Simulation summary

Compound, Space group, Case, Functional, Remark, Result, measured
A15 Ti₃Ir, -, "Cu_Ti, 1 in every 24 substituted", r2SCAN meta-GGA, -, lattice constant a 4.981 Å; mean distance from the doped site to its 14 nearest neighbours 2.871 Å; change in volume per atom -0.904 %, -
A15 V3Al, -, "Bi-for-Al substitution, 1 in 8", DFT (PBEsol), -, lattice constant a 4.783 Å; mean distance from the doped site to its 12 nearest neighbours 2.791 Å; change in volume per atom 1.933 %, -
LiLuC₂O₆, #148, "Y_Lu, 1 in every 4 substituted", r2SCAN meta-GGA, -, lattice constant a 4.804 Å; lattice constant c 15.67 Å; mean distance from the doped site to its 6 nearest neighbours 2.281 Å; change in volume per atom 0.584 %, -
CdMn₂Br₆, -, "Se_Br in a sheet, 1 in every 24 substituted", r2SCAN meta-GGA, -, lattice constant a 6.753 Å; height between the outermost atoms 3.214 Å; mean distance from the doped site to its 3 nearest neighbours 2.568 Å; change in area per atom -0.825 %, -
A-site-ordered perovskite LaCr₄Cu₃O₁₂, -, "Cl_O, 1 in every 24 substituted", r2SCAN meta-GGA, doubtful, lattice constant a 7.383 Å; mean distance from the doped site to its 3 nearest neighbours 2.201 Å; change in volume per atom 3.207 %, -
SrZnSn₂, #11, "Ga_Zn, 25% Ga-doped", r2SCAN meta-GGA, -, lattice constant a 5.087 Å; lattice constant b 4.557 Å; lattice constant c 9.900 Å; mean distance from the doped site to its 5 nearest neighbours 2.813 Å; change in volume per atom 1.547 %, -
RhCoCu₂Al₆, #156, -, r2SCAN meta-GGA, -, lattice constant a 4.073 Å; lattice constant c 10.06 Å, -
Sn₅Ge₃O₈, #25, "Pb_Sn (site 4 of 5), 1 in every 10 substituted", r2SCAN+rVV10, -, lattice constant a 5.247 Å; lattice constant b 5.253 Å; lattice constant c 9.315 Å; mean distance from the doped site to its 4 nearest neighbours 2.344 Å; change in volume per atom 1.049 %, -
Rb₂PdN₂O₄Cl₂, #64, -, HSE06 hybrid DFT, -, lattice constant a 15.22 Å; lattice constant b 7.727 Å; lattice constant c 8.183 Å, "a = 15.123, b = 7.75, c = 7.776 Å (diffraction, on the paper's own axes)"
In5Ga2Sb7, F222, -, r2SCAN meta-GGA, -, lattice constant a 3.203 Å; lattice constant b 8.108 Å; lattice constant c 57.06 Å, -
chalcopyrite ZnSnSb₂, -, "Y_Sn, 25% Y-doped", r2SCAN meta-GGA, -, lattice constant a 6.319 Å; lattice constant c 12.96 Å; mean distance from the doped site to its 4 nearest neighbours 2.974 Å; change in volume per atom 2.535 %, -
Ce₂Pd₂In, #127, -, DFT (PBEsol), -, lattice constant a 7.680 Å; lattice constant c 3.765 Å; density 9.091 g/cm³; mean distance to the nearest neighbour 2.865 Å; shortest distance between two atoms 2.816 Å, -
Cd3PCl3, Pm, -, r2SCAN meta-GGA, -, lattice constant a 6.956 Å; lattice constant b 4.381 Å; lattice constant c 6.994 Å, -
HfCo₅, #216, "Cu_Co (16-fold site), 1 in every 20 substituted", DFT (PBEsol), -, lattice constant a 6.609 Å; mean distance from the doped site to its 16 nearest neighbours 2.780 Å; change in volume per atom 0.270 %, -
MgHf₁₂In₃, #123, "Zr_Hf (site 4 of 5), 4.17% Zr-doped", r2SCAN meta-GGA, -, lattice constant a 4.417 Å; lattice constant c 17.67 Å; mean distance from the doped site to its 12 nearest neighbours 3.130 Å; change in volume per atom 0.099 %, -
In₂Cu₂Hf₃Se₈, #2, "Te_Se (site 3 of 4), 1 in every 16 substituted", DFT (PBEsol), -, lattice constant a 3.754 Å; lattice constant b 7.387 Å; lattice constant c 13.15 Å; mean distance from the doped site to its 3 nearest neighbours 2.788 Å; change in volume per atom 1.116 %, -
PdCoGe, #189, "Mn_Co, 1 in every 9 substituted", r2SCAN meta-GGA, "not the ground state; doubtful: the cells may differ in a second way, such as a distortion that only some of them made, so their differences needn't come from the stated change", lattice constant a 6.847 Å; lattice constant c 3.024 Å; mean distance from the doped site to its 13 nearest neighbours 2.791 Å; change in volume per atom 0.898 %, -
SnSb2Te4, R-3m, "Ga substituting for Sn, 1 in 4", r2SCAN+rVV10, -, lattice constant a 4.300 Å; lattice constant c 41.68 Å; mean distance from the doped site to its 6 nearest neighbours 3.039 Å; change in volume per atom -2.432 %, -
Ti4TaFe5, P4/mmm, -, DFT (PBEsol), -, lattice constant a 2.936 Å; lattice constant c 14.73 Å; density 8.522 g/cm³; mean distance to the nearest neighbour 2.540 Å; shortest distance between two atoms 2.532 Å, -
TiTaIr2, P4/mmm, -, r2SCAN meta-GGA, -, lattice constant a 2.919 Å; lattice constant c 7.194 Å, -
U₂Cu₂As₃O, #129, "La_U (12-fold site), 12.5% La-doped", DFT (PBEsol), -, lattice constant a 3.878 Å; lattice constant c 17.67 Å; mean distance from the doped site to its 12 nearest neighbours 3.082 Å; change in volume per atom 1.437 %, -
LaLuO₃, #187, -, DFT (PBEsol), -, lattice constant a 6.065 Å; lattice constant c 3.086 Å; density 6.113 g/cm³; mean distance to the nearest neighbour 2.288 Å; mean distance from Lu to its 6 nearest neighbours 2.257 Å, -
Y₂Pd₄CuGa₃, #21, "Ni_Pd (site 2 of 3), 1 in every 12 substituted", r2SCAN meta-GGA, -, lattice constant a 5.668 Å; lattice constant b 5.658 Å; lattice constant c 11.07 Å; mean distance from the doped site to its 8 nearest neighbours 2.611 Å; change in volume per atom -0.985 %, -
Ba3Fe2PbO9, P-3m1, -, r2SCAN meta-GGA, -, lattice constant a 5.729 Å; lattice constant c 7.035 Å; density 7.264 g/cm³; mean distance to the nearest neighbour 2.138 Å; mean distance from Ba to its 12 nearest neighbours 2.869 Å, -